RPBE gives eta′-Sn5Cu6 an atomic volume of 19.0 Å³ per atom. As measured, it has a volume of 17.78 Å³/atom (diffraction).

rVV10 gives Sr(NO3)2 [Pa-3] an atomic volume of 13.1 Å³ per atom. Experimentally, it has a volume of 13.09 Å³/atom (diffraction).

revPBE gives rocksalt NaCl an atomic volume of 24.7 Å³ per atom. In experiments on NaCl (Fm-3m), the volume is 22.19 Å³/atom (diffraction).

AM05 gives type-I clathrate Au3Ba4Ge20 an atomic volume of 23.3 Å³ per atom. Experiment gives it a volume of 23.32 Å³/atom (diffraction).

BLYP gives bertrandite (Be4Si2O9H2) an atomic volume of 9.5 Å³ per atom. In the lab, it shows a volume of 8.94 Å³/atom (diffraction).

PET-MAD (a learned potential that was trained on r²SCAN), at its own relaxed structure and not DFT's predicts that WAg2O4 [No. 34] (remark: in space group Pnnm) has an atomic volume of 13.7 Å³ per atom.

r²SCAN+D3 predicts that Ba3ZnSb2O9 [P63/mmc] has an atomic volume of 14.2 Å³ per atom. Experiment gives it a volume of 14.29 Å³/atom (diffraction).

MS2 gives Ag3PO4 [No. 218] an atomic volume of 13.6 Å³ per atom. As measured, Ag3PO4 (P-43n) has a volume of 13.68 Å³/atom (diffraction).

BEEF-vdW gives HgIn2Se4 [I-4] an atomic volume of 31.2 Å³ per atom. When it is measured, the volume is 28.00 Å³/atom (diffraction).

revPBE predicts that V4Ag11KO16 [No. 61] has an atomic volume of 16.2 Å³ per atom.

HSE06+D3 gives Heusler Ni2NbGa [Fm-3m] an atomic volume of 12.5 Å³ per atom.

HSE06 gives A15 Nb3Pb [Pm-3n] an atomic volume of 18.9 Å³ per atom. In the lab, it shows a volume of 18.30 Å³/atom (diffraction).

r²SCAN+D4 predicts that Cr2Sr3O8 [No. 166] has an atomic volume of 13.8 Å³ per atom. When it is measured, the volume is 13.89 Å³/atom (diffraction).

optB88-vdW gives PbB4O7 [No. 31] an atomic volume of 8.7 Å³ per atom. When it is measured, the volume is 8.58 Å³/atom (293 K, diffraction).

r²SCAN+D3 predicts that Ta4Ba5O15 [No. 164] has an atomic volume of 14.2 Å³ per atom. In the lab, Ta4Ba5O15 (P-3m1) shows a volume of 14.29 Å³/atom (298 K, diffraction).

vdW-DF2 predicts that In2Zn2S5 [No. 160] has an atomic volume of 24.6 Å³ per atom. In the lab, it shows a volume of 22.00 Å³/atom (diffraction).

PBE+D3 predicts that ZrSe3 [No. 11] has an atomic volume of 23.1 Å³ per atom. When it is measured, the volume is 23.89 Å³/atom (diffraction).

r²SCAN+D4 gives wurtzite InN an atomic volume of 15.5 Å³ per atom. Experimentally, it has a volume of 15.39 Å³/atom (diffraction).

vdW-DF-cx predicts that InNaTe2 [No. 140] has an atomic volume of 30.4 Å³ per atom. When it is measured, the volume is 31.53 Å³/atom (diffraction).

revPBE+D3 gives L12 In3Yb an atomic volume of 23.8 Å³ per atom. Experiment gives it a volume of 24.60 Å³/atom (diffraction).

revPBE+D3 gives CdI2-type SnSe2 an atomic volume of 24.7 Å³ per atom. Experimentally, it has a volume of 25.64 Å³/atom (diffraction).

BLYP gives rocksalt CsH an atomic volume of 35.9 Å³ per atom. Measurements on it find a volume of 32.40 Å³/atom (diffraction).

r²SCAN predicts that Ba5Nb4O15 [P-3m1] has an atomic volume of 14.5 Å³ per atom. When it is measured, the volume is 14.28 Å³/atom (298 K, diffraction).

PBE0 predicts that calcite-type FeBO3 [No. 167] has an atomic volume of 8.9 Å³ per atom. In experiments on it, the volume is 8.95 Å³/atom (diffraction).